Simulation summary

HISS predicts that orthorhombic AlAs₄BIn₂ (Amm2) has a calculated direct gap Eg,dir of 0.500 eV.

B3PW91 predicts that tetragonal Cs₂H₄Pd (P4₂/mnm) has a calculated direct gap Eg,dir of 4.629 eV.

PBE0 gives rhombohedral AlS (aluminium monosulfide) (R-3m) a calculated direct gap Eg,dir of 4.001 eV.

r2SCANh predicts that orthorhombic Na₂Te₄TiTl₂ (C222) has a calculated direct gap Eg,dir of 2.299 eV.

TASK predicts that orthorhombic BrClLuScTe₂ (Pmm2) (+3% (001) biaxial strain, out-of-plane dimension fixed) has a calculated direct gap Eg,dir of 1.860 eV.

In the lab, Cu2CdSnS4 (I-42m) shows a band gap of 1.45 eV. hybrid DFT (HSE06) gives kesterite-type copper cadmium tin sulphide a calculated direct gap Eg,dir of 0.972 eV.

HISS predicts that monoclinic CH₄ (methane) (C2/c) (at 2 GPa) has a calculated direct gap Eg,dir of 10.40 eV.

hybrid DFT (HSE06) predicts that tetragonal F₆LuNaRb₂ (I4/m) has a calculated direct gap Eg,dir of 8.668 eV.

When In0.5Ga0.5P (alloy, F-43m) at ambient pressure is measured, the band gap is 1.98 eV. hybrid DFT (HSE06) predicts that orthorhombic ordered In₀.₅Ga₀.₅P (Cmmm) (at 3 GPa) has a calculated direct gap Eg,dir of 1.902 eV.

SCAN0 predicts that trigonal ordered In₀.₇₅Al₀.₂₅As (P3m1) has a calculated direct gap Eg,dir of 1.755 eV.

DFT-PBEsol predicts that tetragonal ordered BaS₀.₅Te₀.₅ (P4/mmm) has a calculated direct gap Eg,dir of 1.554 eV.

DD-RSH-CAM gives Sr4O3F2 (C2/m) a calculated direct gap Eg,dir of 7.090 eV.